With r²SCAN+U, we obtain for CdNiO2 (R-3m) a largest atomic moment of 1.70 μB, a magnetisation of 0.00 T and a lead of parallel spins over the best other order of -5 meV per magnetic atom.
Calculations on Hf4O11Pr2 (C2) with DFT-PBE yield a volume of 13.0 Å³/atom.
Calculations on RbNaS (P4/nmm) with HSE06, on r²SCAN+rVV10's cells yield a slope of the HSE06 band gap with pressure of 160 meV per GPa and a HSE06 gap's slope with the logarithm of the volume of -4.22 eV.
Calculations on Al2Mg (I41/amd) with DFT-r2SCAN yield a net moment of 0.00 μB/atom.
Calculations on RbNaFe2O4 (P21) with DFT-r2SCAN yield a net moment of 0.00 μB/atom.
Calculations on GaSc2Zn (I4/mmm) with DFT-r2SCAN yield a volume of 18.5 Å³/atom.
With DFT-r2SCAN, we obtain for Cs3IO5 (Cmcm) a volume of 22.1 Å³/atom.
Calculations on Sc2ZrCl4 (P21/m) with DFT-r2SCAN yield an energy of formation of -1.89 eV/atom.
Calculations on ClFO3Si2 (P1) with r²SCAN+rVV10 yield a calculated band gap of a free layer of 7.05 eV.
With DFT-r2SCAN, we obtain for GeSb2Ti5 (I4/mcm) a net moment of 0.00 μB/atom.
Experiment gives Fe2O3 (maghemite) a saturation magnetisation of 0.54 T. Experiment gives Fe2O3 (α, R-3c) an ordered moment of 4.9 μB (for Fe, 4.2 K). Calculations on iron sesquioxide (P3121) with r²SCAN+U yield a largest atomic moment of 3.64 μB, a magnetisation of 0.00 T and a lead of parallel spins over the best other order of -301 meV per magnetic atom.
With HSEsol, we obtain for cadmium telluride a net moment of 0.00 μB/atom.
With DFT-r2SCAN, we obtain for PReTi (Ima2) a volume of 13.9 Å³/atom.
With DFT-PBE, we obtain for CeB6 (Pm-3m) a shear modulus of 118.9 GPa and a Young's modulus of 289 GPa.
With DFT-r2SCAN, we obtain for KGeP (P-43m) an energy of formation of -0.26 eV/atom.
Calculations on AuGaO3Zn (R3m) with DFT-HSE06 yield a calculated least direct gap of 2.46 eV.
Experiment gives GaAs0.5P0.5 (alloy, F-43m) a smallest direct gap of 2.04 eV (polycrystal, 1e+17 carriers per cm³, 300 K, electroreflectance). With r²SCAN+rVV10, we obtain for CuPt-ordered GaAs0.5P0.5 a calculated least direct gap of 1.50 eV.
With DFT-r2SCAN, we obtain for lanthanum sulfide iodide (Pbca) a net moment of 0.00 μB/atom.
With DFT-r2SCAN, we obtain for CrF3Mg (Pm-3m) a density of 3.69 g/cm³, a cohesive energy of 4.24 eV/atom and a states at Fermi level of 0.299 per eV per atom.
As measured, SrF2 (Fm-3m) has a volume of 15.54 Å³/atom (diffraction). Calculations on strontium fluoride (P4/nmm) with DFT-r2SCAN yield a volume of 15.0 Å³/atom.
With DFT-PBE, we obtain for CoGeTa3 (Pmc21) a volume of 16.1 Å³/atom.
With r²SCAN+U, we obtain for CrLu2MnO7 (Imma) a density of 7.96 g/cm³ and an energy above competing phases of 14 meV/atom.
With r²SCAN+U, we obtain for Ca3FeO5 (Immm) an energy of formation of -2.61 eV/atom.
Calculations on Hf5Ir11Pd2Pt2 (P4/mmm) with DFT-r2SCAN yield an energy of formation of -0.90 eV/atom.
Calculations on Bi2CuO4Br (P4/mbm) with r²SCAN+rVV10 yield a net moment of 0.00 μB/atom.
With r²SCAN+rVV10, we obtain for BiCsHgTe3 (Cmcm) a density of 6.87 g/cm³, an energy above competing phases of -19 meV/atom and a cohesive energy of 2.51 eV/atom.
With DFT-r2SCAN, we obtain for Be3NbNi2 (Pmn21) an energy of formation of -0.31 eV/atom.
Experimentally, CdBr2 (R-3m) has a band gap of 4.47 eV. With HSEsol, we obtain for cadmium(II) bromide (P-3m1) a calculated band gap of 4.11 eV.
Calculations on Br6KMnRu (P312) with r²SCANh yield a band gap by r2SCANh of 1.45 eV and an excess of the least direct gap over the band gap by r2SCANh of 0.04 eV.
Calculations on PRhTa (Pnma) (compare: mixture) with RPBE yield a volume in RPBE of 14.51 Å³ per atom and a formation energy in RPBE of -0.765 eV per atom.
With DFT-r2SCAN, we obtain for YCoPH (P4/nmm) a density of 5.72 g/cm³, a cohesive energy of 4.66 eV/atom and a states at Fermi level of 0.37 per eV per atom.
With DFT-r2SCAN, we obtain for ordered Ba0.5Sr0.5Mn2P2 (P4/mmm) a net moment of 0.00 μB/atom.